{"compound": "monoclinic hafnia", "space_group": "P21/c, monoclinic", "system": "+4.5% shear, axes [100] and [010]", "method": "DFT-HSE06", "calculated E_g^dir [eV]": 5.757, "experiment": "unstrained HfO2 (monoclinic, P21/c): smallest direct gap = 5.61 eV (powder, 300 K, diffuse reflectance)"}
{"compound": "strontium nitride chloride", "space_group": "P63/mmc, hexagonal", "method": "DD-RSH-CAM", "calculated E_g^dir [eV]": 3.775}
{"compound": "Be3ZnSe4", "space_group": "P-43m, cubic", "system": "at a pressure of 2.5 GPa", "method": "DD-RSH-CAM", "calculated E_g^dir [eV]": 3.957}
{"compound": "In7As2Sb5", "space_group": "R3m, rhombohedral", "system": "uniaxial strain ε = -1.5% along [11-20]", "method": "revPBE0", "calculated E_g^dir [eV]": 0.342, "total energy per atom referenced to zero strain [meV atom⁻¹]": 1.847, "uniaxial stress (tension positive) [GPa]": -1.136}
{"compound": "Cu2GeS2Te", "space_group": "Imm2, orthorhombic", "system": "uniaxial strain ε = -1% along [010]", "method": "DFT-PBEsol", "remark": "doubtful: the gap is so narrow that the bands may be crossed or inverted", "calculated E_g^dir [eV]": 0.217}
{"compound": "GaAl2BN4", "space_group": "I-42m", "system": "-1% biaxial strain in the (001) plane", "method": "vdW-DF2", "calculated E_g^dir [eV]": 3.425}
{"compound": "zinc-blende Si0.5Ge0.5", "space_group": "F-43m, cubic", "method": "DFT-HSE06", "calculated E_g^dir [eV]": 2.658}
{"compound": "Cs2SbOF5", "space_group": "I4mm", "method": "DFT-r2SCAN", "calculated E_g^dir [eV]": 4.000}
{"compound": "magnesium sulfate", "space_group": "Pmn21, orthorhombic", "system": "using the CdSO4 cell parameters", "method": "DFT-r2SCAN", "calculated E_g^dir [eV]": 5.885}
{"compound": "MgCdSe2", "space_group": "P-4m2", "system": "on the lattice of MgCdS2", "method": "r²SCANh", "calculated E_g^dir [eV]": 3.066}
{"compound": "ordered Bi2Se0.5Te2.5", "space_group": "R-3m, rhombohedral", "system": "uniaxial strain ε = +0.8% along [1-100]", "method": "DFT-HSE06", "calculated E_g^dir [eV]": 0.666}
{"compound": "InAl7N5AsP2", "space_group": "Pm, monoclinic", "system": "[010] axis strained by +2%, remaining dimensions unchanged", "method": "sX-LDA", "remark": "doubtful: the gap is so narrow that the bands may be crossed or inverted", "calculated E_g^dir [eV]": 0.089}
{"compound": "PtS", "space_group": "P42/m", "system": "-1.5% biaxial strain in the (001) plane", "method": "HISS+SOC", "calculated E_g^dir [eV]": 1.902, "total energy per atom referenced to zero strain [meV atom⁻¹]": 6.995, "half-trace of the in-plane stress tensor (compression negative) [GPa]": -4.472, "experiment": "unstrained PtS (tetragonal, B17, P42/mmc): optical gap = 0.8 eV (polycrystal)"}
{"compound": "alpha-SnS", "space_group": "Pnma", "system": "+1.2% biaxial strain in the (010) plane", "method": "DFT-r2SCAN", "calculated E_g^dir [eV]": 1.570, "experiment": "unstrained SnS (orthorhombic, Pnma): smallest direct gap = 1.3 eV (approximate)"}
{"compound": "kesterite Ag2ZnSnTe4", "system": "ε_biax = +0.75% in the (001) plane", "method": "evGW0@r²SCAN", "calculated E_g^dir [eV]": 0.803}
{"compound": "Pb2HgSn3Se6", "space_group": "C2/m, monoclinic", "system": "[010] axis strained by -3%, remaining dimensions unchanged", "method": "DFT-HSE06", "calculated E_g^dir [eV]": 0.643}